{"formula": "Mg2CdO3", "sg": "I4/mmm", "xc": "DFT (PBE)", "average volume per atom [Å^3/atom]": 11.4}
{"formula": "ordered Sb2Se1.5TeS0.5", "sg": "Pm, #6", "xc": "DFT (LDA)", "average volume per atom [Å^3/atom]": 27.0}
{"formula": "ordered BaZn0.25Cd0.75OSe", "sg": "Pm, #6", "xc": "DFT (PBE)", "average volume per atom [Å^3/atom]": 24.7}
{"formula": "ordered Pd2Ge0.5Si0.5", "sg": "P-6, #174", "xc": "PET-OMAD-S (machine-learned potential)", "average volume per atom [Å^3/atom]": 14.3}
{"formula": "MgCa3LiB3N6", "sg": "R-3m, #166", "xc": "PET-OMat-S (machine-learned potential)", "average volume per atom [Å^3/atom]": 12.3}
{"formula": "Zr3C", "sg": "P6322, #182", "xc": "DFT (r2SCAN)", "average volume per atom [Å^3/atom]": 19.1}
{"formula": "ordered Al0.25Ga0.75As", "sg": "Pm-3m, #221", "xc": "DFT (PBE)", "average volume per atom [Å^3/atom]": 19.5}
{"formula": "Sn3In", "sg": "I4/mmm, #139", "xc": "DFT (PBE)", "average volume per atom [Å^3/atom]": 27.9}
{"formula": "GaN (gallium mononitride)", "xc": "vdW-DF-cx", "average volume per atom [Å^3/atom]": 11.7, "expt.": "volume 11.52 Å³/atom (diffraction)"}
{"formula": "In3GaP4", "sg": "Pm", "xc": "SCAN", "average volume per atom [Å^3/atom]": 24.1}
{"formula": "MgZn3S4", "sg": "P-43m", "xc": "MACE-MPA-0 (machine-learned potential)", "average volume per atom [Å^3/atom]": 20.9}
{"formula": "ordered PbS0.5Se0.5", "sg": "P4mm, #99", "xc": "DFT (r2SCAN)", "average volume per atom [Å^3/atom]": 28.2}
{"formula": "Bi2Mg2Ca", "sg": "P-3m1, #164", "xc": "PET-OMat-S+D3(BJ) (machine-learned potential)", "average volume per atom [Å^3/atom]": 29.3, "expt.": "volume 29.76 Å³/atom (diffraction)"}
{"formula": "Bi2Te3 (dibismuth tritelluride)", "sg": "R-3m, #166", "xc": "PBE+D3(BJ)", "average volume per atom [Å^3/atom]": 33.7, "expt.": "volume 33.87 Å³/atom (diffraction)"}
{"formula": "gamma-CuTi", "xc": "PET-MAD-S 1.6 (machine-learned potential)", "average volume per atom [Å^3/atom]": 14.1, "expt.": "volume 14.22 Å³/atom (diffraction)"}
{"formula": "ordered ScAl0.5Ga1.5", "sg": "R-3m, #166", "xc": "PET-OMAD-S (machine-learned potential)", "average volume per atom [Å^3/atom]": 17.1}
{"formula": "ordered Sc0.25In0.75N", "sg": "P-43m, #215", "xc": "PET-MAD-S 1.6 (machine-learned potential)", "average volume per atom [Å^3/atom]": 15.4}
{"formula": "ordered YSc1.5In0.5N3", "sg": "Cm, #8", "xc": "AM05", "average volume per atom [Å^3/atom]": 12.6}
{"formula": "Si4Ge3C", "sg": "P-43m, #215", "xc": "DFT (LDA)", "average volume per atom [Å^3/atom]": 17.4}
{"formula": "GaTlTeSe", "sg": "Ima2, #46", "xc": "WC", "average volume per atom [Å^3/atom]": 28.0}
{"formula": "Al4CuW", "sg": "Cmme, #67", "xc": "PET-MAD-S 1.6 (machine-learned potential)", "average volume per atom [Å^3/atom]": 16.1}
{"formula": "CdTe (cadmium(II) telluride)", "xc": "MACE-MPA-0+D3(BJ) (machine-learned potential)", "average volume per atom [Å^3/atom]": 35.1, "expt.": "volume 34.01 Å³/atom (diffraction)"}
{"formula": "ordered GaTe0.5Se0.5", "sg": "R3m, #160", "xc": "PBEsol+D3", "average volume per atom [Å^3/atom]": 26.9}
{"formula": "Cd4Se3S", "sg": "P-43m", "xc": "Stillinger-Weber (force field)", "average volume per atom [Å^3/atom]": 27.0}